Compound, Space group, measured, Functional, Theoretical min. direct gap (incl. SOC) [eV]
Sc2RaF8, "C2, #5", -, DFT (r2SCAN), 7.09
C14H30N8O4Pt, "P-1, #2", -, r2SCAN+rVV10, 2.60
Cr2InTlO8, "C2/m, #12", -, DFT (r2SCAN), 2.66
AuAgK2Cl6, "C2/m, #12", -, r2SCAN+rVV10, 0.58
ReSrH9, "P6_3/mmc, #194", -, DFT (r2SCAN), 3.88
TlPaCl6, R-3, -, r2SCAN+rVV10, 2.32
Y2O2IBr, P4mm, -, r2SCAN+rVV10, 3.88
Bi2Ni4Ti3Sb2, "I-42m, #121", -, DFT (r2SCAN), 0.93
Lu2PoS2, "Immm, #71", -, r2SCAN+rVV10, 1.78
BiGaPd2Hf2, "I-42d, #122", -, DFT (r2SCAN), 0.41
Ac2PbSrO6, "R3, #146", -, DFT (r2SCAN), 2.81
Be2TlK3F8, "P-3m1, #164", -, DFT (r2SCAN), 4.79
La2NICl2, "C2/m, #12", -, r2SCAN+rVV10, 2.42
Au(O2)F, C2221, -, r2SCAN+rVV10, 1.35
In6I5Cl, "C2/m, #12", -, r2SCAN+rVV10, 0.80
SrBaSbI, "R3m, #160", -, r2SCAN+rVV10, 1.52
Cs3Pb2I2Cl5, I4/mmm, -, r2SCAN+rVV10, 1.63
In2HgSe3S, "P1, #1", -, r2SCAN+rVV10, 1.01
ZrSnTe3, Pnma, -, r2SCAN+rVV10, 0.24
HfTl2Cl2F4, "C2/m, #12", -, r2SCAN+rVV10, 4.59
V4Pb7O8F18, "P2_1/c, #14", -, DFT (r2SCAN), 2.61
K3Bi3TiS8, R-3m, -, r2SCAN+rVV10, 1.30
Rb3Sc3HfSe8, R-3m, -, r2SCAN+rVV10, 1.29
AuSnPSe3, P-1, -, r2SCAN+rVV10, 1.05
Be2TlKCl6, "C2/c, #15", -, r2SCAN+rVV10, 4.80
alpha-Cs3Sb2Cl9, P-3m1, "Cs3Sb2Cl9 (orthorhombic beta phase, Pnma): optical gap = 2.98 eV (UV-vis diffuse reflectance)", r2SCAN+rVV10, 2.34
PbTlLiF4, "P2_1/m, #11", -, DFT (r2SCAN), 4.48
C5H5NICl, "P-1, #2", -, r2SCAN+rVV10, 2.02
SnPb3Ca2Te6, "C2/m, #12", -, r2SCAN+rVV10, 0.68
Cs6TeI2Br2, C2/m, -, r2SCAN+rVV10, 1.67
SbO2F, "Cc, #9", -, DFT (r2SCAN), 2.26
UTlKO4, "I4mm, #107", -, DFT (r2SCAN), 1.83